First-principles data

Within r2SCAN, B₂Ru₅SiTi₂ (P4/mbm) is found to have a permittivity at 633 nm (ε1) of 16 and a permittivity at 633 nm (ε2) of 29.
K₃Pb₂S₆Ta (C2/m) was studied in r2SCAN+rVV10, where its energy of formation equals -1.17 eV/atom.
CrF₆O₂Sb (P1̄) was studied in r2SCAN+U+rVV10, where its sizes of spin moments (with spin-orbit coupling, Cr) equals 0.80 μB.
Within r2SCAN+rVV10 shifted to the HSE06 gap, C₇H₁₂Cl₆N₆O₆ (C2) is found to have a refractive index at 589 nm (at 28° from a) of 1.61, a refractive index at 589 nm (at 36° from c) of 1.77 and a refractive index at 589 nm (along b) of 1.79.
YRhZn11 (C2/m) was studied in r2SCAN, where its elastic constant (C44) equals 78.2 GPa, its elastic constant (C55) equals 52.4 GPa, its elastic constant (C66) equals 41.9 GPa, its elastic constant (C15) equals -2.8 GPa, its elastic constant (C25) equals -0.6 GPa and its elastic constant (C35) equals 9.7 GPa.
C₈H₆BrCl₃O (P1̄) was studied in r2SCAN+rVV10, where its mean electron mass equals 3.10 m_e.
La₂Pt₃ScSi₄ (P4̄m2) was studied in r2SCAN, where its states at the Fermi level per eV per atom of its element (La 5d) equals 0.44, its states at the Fermi level per eV per atom of its element (La 4f) equals 0.084, its states at the Fermi level per eV per atom of its element (Sc 3d) equals 0.71, its states at the Fermi level per eV per atom of its element (Pt 5d) equals 0.21 and its states at the Fermi level per eV per atom of its element (Si 3p) equals 0.28.
AgO₆TeTi (C2/c) was studied in r2SCAN, where its hole mass (at 19° from the normal to the ab plane) equals 2.5 m_e, its hole mass (at 19° from a) equals 3.4 m_e and its hole mass (along b) equals 3.5 m_e.
Within r2SCAN+rVV10, C10H8F2O2 (P1) is found to have a volume of 9.0 Å³/atom. Experiment gives C10H8F2O2 (P1) a volume of 9.74 Å³/atom (180 K, diffraction).
Within r2SCAN, CoNiZn₂ (I4/mmm) is found to have a mean Bader basin volume (Co) of 12.0 Å³, a mean Bader basin volume (Ni) of 12.4 Å³ and a mean Bader basin volume (Zn) of 11.6 Å³.
Within r2SCAN, As₂Au₄Ca (R3̄m) is found to have a shear modulus of 12.6 GPa, a Young's modulus of 35.9 GPa, a Poisson ratio of 0.42, a density of 11.6 g/cm³, a hydrostatic bulk modulus of 70.5 GPa and a universal anisotropy index of 2.5.
Within HSE06, MoOSe₉Ta₄ (R3m) is found to have a calculated band gap of 0.00 eV.
Within r2SCAN+U, Fe₃MgO₈Zn₂ (R3̄m) is found to have a net moment of 0.00 μB/atom.
Within r2SCAN shifted to the HSE06 gap, Ca(AsF3)(AsF6)2 (P212121) is found to have an onset of direct absorption at 1 per μm of 7.28 eV, a calculated onset above band gap of 0.08 eV, an onset of direct absorption at 10 per μm of 7.35 eV, a direct absorption at 589 nm of 0.00 per μm and an efficiency of an ideal solar cell 0.5 μm thick by direct absorption of 0.0 %.
Within r2SCAN shifted to the HSE06 gap + spin-orbit coupling, BiF₅Mg (C2/c) is found to have an onset of direct absorption at 1 per μm of 5.81 eV, a calculated onset above band gap of 0.18 eV, an onset of direct absorption at 10 per μm of 5.86 eV, a direct absorption at 589 nm of 0.00 per μm and an efficiency of an ideal solar cell 0.5 μm thick by direct absorption of 0.0 %.
PdSe₄V (Cm) was studied in r2SCAN+rVV10, where its plasma frequency equals 0.89 eV, its rms Fermi velocity equals 2.14 ×10⁵ m/s, its resistivity times mean free path equals 145 ×10⁻¹⁶ Ω m², its lowest plasma frequency equals 0.79 eV, its highest plasma frequency equals 1.02 eV and its resistivity times mean free path along best axis equals 114 ×10⁻¹⁶ Ω m².
Within r2SCAN, Ca₂Mg₂Zn (C2/c) is found to have a reflectance (450 nm) of 69 %, a reflectance (550 nm) of 74 %, a reflectance (633 nm) of 76 % and a reflectance (650 nm) of 77 %.
F₅Pb₂Rb (Immm) was studied in r2SCAN, where its nearest neighbours (Pb–F) equals 2.29 Å and its nearest neighbours (Rb–F) equals 3.06 Å.
B₆Co₁₂Er (R3̄m) was studied in r2SCAN, where its net moment without 4f moments equals 9.57 μB per formula unit, its magnetisation without 4f moments equals 0.60 T and its spin polarisation at Fermi level percent without 4f moments equals -31.
LiYPt2Ga2 (P-3m1) was studied in r2SCAN, where its absorption of a small sphere in water (400 to 700 nm) equals 25 μm²/μm³ and its absorption of a small sphere in water (700 to 1350 nm) equals 5.4 μm²/μm³.
CeTe₆Tl₃Y₂ (C2/m) was studied in HSE06, where its calculated least direct gap equals 1.78 eV.
Within r2SCAN+rVV10, C₂₂H₄₆N₆S₂ (P1̄) is found to have an electron mass (at 4° from the normal to the ab plane) of 5.5 m_e, an electron mass (at 19° from the normal to the ac plane) of 18 m_e and an electron mass (at 20° from a) of 21 m_e.
Within r2SCAN, GaO₁₃Pb₄Sb₃ (R3m) is found to have an electrons per atom (filled shells, O 2p) of 5.0 and a band centre from the valence band top (filled shells, O 2p) of -2.72 eV.
Within HSE06, CuGe₄K₃ (Pmmn) is found to have a calculated least direct gap of 1.64 eV and a calculated band gap with spin-orbit coupling of 1.34 eV.
Within r2SCAN, CuFeSe₄ (P2₁/c) is found to have a net moment of 0.00 μB/atom.
Nb₅Ta₇ (Cmmm) was studied in r2SCAN, where its states at Fermi level with spin-orbit coupling equals 1.34 per eV per atom and its cohesive energy with spin-orbit coupling equals 7.03 eV/atom.
Within r2SCAN, Ge₂La₃Sc (Immm) is found to have an electrons per atom (filled shells, La 5d) of 2.2, a band centre from the Fermi level (filled shells, La 5d) of -1.56 eV, an electrons per atom (filled shells, La 4f) of 0.1, a band centre from the Fermi level (filled shells, La 4f) of -1.10 eV, an electrons per atom (filled shells, Sc 3d) of 1.7 and a band centre from the Fermi level (filled shells, Sc 3d) of -1.22 eV.
InMgRh (P4₂/mmc) was studied in r2SCAN, where its field gradient Vzz (In) equals 28.3 ×10²¹ V/m², its field gradient's asymmetry (In) equals 0.54, its quadrupole coupling size (In) equals 528 MHz and its highest NQR line (In) equals 85.9 MHz.
AuZn (P213) was studied in r2SCAN, where its mean Bader basin volume (Au) equals 20.0 Å³ and its mean Bader basin volume (Zn) equals 11.7 Å³.
Within r2SCAN, Ir₂Ni₃Rh₃ (C2/m) is found to have a states at Fermi level with spin-orbit coupling of 1.21 per eV per atom and a cohesive energy with spin-orbit coupling of 5.26 eV/atom.
Within r2SCAN + spin-orbit coupling, ordered LaIn₀.₅Al₀.₅O₃ (P2₁/c) is found to have a valence spin splitting of 0.00 meV, a valence spin splitting coefficient α of 0.00 eV Å, a conduction spin splitting of 0.00 meV and a conduction spin splitting coefficient α of 0.00 eV Å.
Within r2SCAN, EuKS₄Si (P2₁) is found to have an electrons per atom (filled shells, K 3p) of 6.0, a band centre from the valence band top (filled shells, K 3p) of -12.92 eV, an electrons per atom (filled shells, Eu 5d) of 1.7, an electrons per atom (filled shells, Eu 4f) of 6.4, a band centre from the valence band top (filled shells, Eu 4f) of -0.98 eV and an electrons per atom (filled shells, Si 3p) of 2.2.